DFT results

Formula  Symmetry  System  experiment  Theory  Remark  Volume [Å³ per atom]
Si2Te  Cmcm  -  -  r²SCAN+rVV10  -  25.9
In0.745Sb0.255P  F-43m  disordered solid solution  -  r²SCAN+rVV10  The cell didn't keep the structure that is given, since its atoms moved up to 1.5 Å from their sites, so its values are those of a distorted form  25.7
Bi4SeS5  C2/m  -  -  r²SCAN+rVV10  -  28.1
Al0.75Mo0.25P  F-43m  disordered solid solution  -  r²SCAN  -  20.4
GaSr2  I4/mmm  -  -  r²SCAN+rVV10  -  36.7
WYN2  Pnma  -  -  r²SCAN  -  12.0
alpha-copper indium diselenide  -  -  volume = 24.24 Å³/atom (diffraction)  r²SCAN  -  24.6
ScGe0.5Si0.5  Cmcm  random alloy  -  r²SCAN  -  18.6
Fe2O4B  P21/c  -  volume = 9.83 Å³/atom (diffraction)  r²SCAN+U  -  10.0
Nb0.5Hf0.5B2  P6/mmm  disordered solid solution  -  r²SCAN  -  9.5
Mn7C3  Pnma  -  volume = 9.47 Å³/atom (diffraction)  r²SCAN  -  10.2
LaFe2AsN  Cmcm  -  -  r²SCAN  -  15.5
NbTiBa2O6  Fm-3m  -  -  r²SCAN  -  13.3
LuNi0.75Rh0.25O3  Pnma  disordered solid solution  -  r²SCAN+U  -  10.6
dimanganese nitride  Cmcm  -  -  r²SCAN  -  11.0
CoSr2O2Br2  I4/mmm  -  -  r²SCAN+U+rVV10  -  19.4